Calculated properties

[r²SCAN shifted to the HSE06 gap] KYbMo₂O₈ (space group Pbcn): a-axis refractive index at 589 nm = 1.85, n (E ∥ b, λ = 589 nm) = 1.85, n_c(589 nm) = 1.84
[r²SCAN+U+rVV10 shifted to the HSE06 gap] Mo₃SCl₇ (space group P3m1): refractive index at 589 nm (E ⊥ c) = 2.33, n_c(589 nm) = 2.17
[r²SCAN shifted to the HSE06 gap] Sr2NbN3 (space group Cmc21): a-axis refractive index at 589 nm = 2.45, n (E ∥ b, λ = 589 nm) = 2.38, n_c(589 nm) = 2.35
[r²SCAN+rVV10 shifted to the HSE06 gap] MgBe₂Te₃ (space group Cc): principal index of refraction at λ = 589 nm with vibration direction 12° from c = 2.64, n (E ∥ b, λ = 589 nm) = 2.65, n (λ = 589 nm, E at 31° to a) = 2.66
[r²SCAN+rVV10 shifted to the HSE06 gap] C₅H₆AgClN₄O₆ (space group P1̄): n (λ = 589 nm, E at 56° to a) = 1.56, refractive index at 589 nm in a direction 31° from the b axis = 1.81, n (λ = 589 nm, E at 38° to a) = 1.95
[r²SCAN+U shifted to the HSE06 gap] Ba₂Co(SeO₃)₂Cl₂ (space group Pnnm): a-axis refractive index at 589 nm = 1.89, n (E ∥ b, λ = 589 nm) = 1.82, n_c(589 nm) = 1.89
[r²SCAN+U+rVV10 shifted to the HSE06 gap] CaCoCl4 (space group Cmcm): a-axis refractive index at 589 nm = 1.73, n (E ∥ b, λ = 589 nm) = 1.73, n_c(589 nm) = 1.76
[r²SCAN+rVV10 shifted to the HSE06 gap] C₁₀H₆O₄N₄ (space group Fmmm): a-axis refractive index at 589 nm = 1.54, n (E ∥ b, λ = 589 nm) = 2.23, n_c(589 nm) = 2.24
[r²SCAN+rVV10 shifted to the HSE06 gap] C4H4CdN6S4 (space group C2/c): n (λ = 589 nm, E at 33° to a) = 1.77, principal index of refraction at λ = 589 nm with vibration direction 36° from c = 2.10, n (E ∥ b, λ = 589 nm) = 2.33
[r²SCAN shifted to the HSE06 gap + spin-orbit coupling] KBiMgBr₆ (space group P312): refractive index at 589 nm (E ⊥ c) = 2.15, n_c(589 nm) = 2.06
[r²SCAN shifted to the HSE06 gap] BaCu2F8 (space group I-4): refractive index at 589 nm (E ⊥ c) = 1.75, n_c(589 nm) = 1.54
[r²SCAN shifted to the HSE06 gap] RbH₃Cl₄ (space group R3̄c): refractive index at 589 nm (E ⊥ c) = 1.63, n_c(589 nm) = 1.51
[r²SCAN+rVV10 shifted to the HSE06 gap] CsSrVSe4 (space group P21/m): principal index of refraction at λ = 589 nm with vibration direction 45° from c = 2.72, n (λ = 589 nm, E at 25° to a) = 3.20, n (E ∥ b, λ = 589 nm) = 3.26
[r²SCAN+rVV10 shifted to the HSE06 gap] BaAu₂GeSe₂S₂ (space group C2): n (E ∥ b, λ = 589 nm) = 2.77, index of refraction at 589 nm almost perpendicular to the ab-plane = 2.93, n (λ = 589 nm, E at 10° to a) = 3.03
[r²SCAN shifted to the HSE06 gap + spin-orbit coupling] NaLiY₂Te₄ (space group P2/m): refractive index at 589 nm normal to the ab plane = 2.85, n (E ∥ b, λ = 589 nm) = 3.15, a-axis refractive index at 589 nm = 3.15
[r²SCAN shifted to the HSE06 gap] NaErP₄O₁₂ (space group P2₁/c): n (E ∥ b, λ = 589 nm) = 1.60, a-axis refractive index at 589 nm = 1.60, refractive index at 589 nm normal to the ab plane = 1.63
[r²SCAN+rVV10 shifted to the HSE06 gap] C13H9ClN2O4 (space group P-1): n (λ = 589 nm, E at 38° to a) = 1.53, refractive index at 589 nm in a direction 43° from the b axis = 1.94, principal index of refraction at λ = 589 nm with vibration direction 47° from c = 2.09
[r²SCAN shifted to the HSE06 gap] Mg₂Sc₃CrS₈ (space group R3̄m): refractive index at 589 nm (E ⊥ c) = 2.61, n_c(589 nm) = 2.63
[r²SCAN shifted to the HSE06 gap + spin-orbit coupling] Pb₂CdSnCl₈ (space group P2/m): principal index of refraction at λ = 589 nm with vibration direction 30° from c = 2.14, n (λ = 589 nm, E at 30° to a) = 2.16, n (E ∥ b, λ = 589 nm) = 2.16
[r²SCAN+rVV10 shifted to the HSE06 gap] SrLaAuTe₃ (space group Cmcm): a-axis refractive index at 589 nm = 3.59, n (E ∥ b, λ = 589 nm) = 3.56, n_c(589 nm) = 3.54
[r²SCAN+rVV10 shifted to the HSE06 gap] In₂GaCl₃ (space group P1̄): n (λ = 589 nm, E at 45° to a) = 2.57, refractive index at 589 nm in a direction 38° from the b axis = 2.83, index of refraction at 589 nm along another principal axis inclined at 45° to a = 3.10
[r²SCAN shifted to the HSE06 gap] Ba₂EuTaO₆ (space group R3̄): refractive index at 589 nm (E ⊥ c) = 1.98, n_c(589 nm) = 1.97
[r²SCAN shifted to the HSE06 gap] LiTl(NO₃)₂ (space group C2/c): principal index of refraction at λ = 589 nm with vibration direction 25° from c = 1.61, n (E ∥ b, λ = 589 nm) = 1.91, n (λ = 589 nm, E at 43° to a) = 1.93
[r²SCAN shifted to the HSE06 gap] SbF₃ (space group P2₁2₁2₁): a-axis refractive index at 589 nm = 1.65, n (E ∥ b, λ = 589 nm) = 1.71, n_c(589 nm) = 1.71; vs measured: SbF3 (Ama2): refractive index 1.667 (at 589 nm, greatest principal value), refractive index 1.615 (powder, at 589 nm, middle principal value, grain immersion in white light)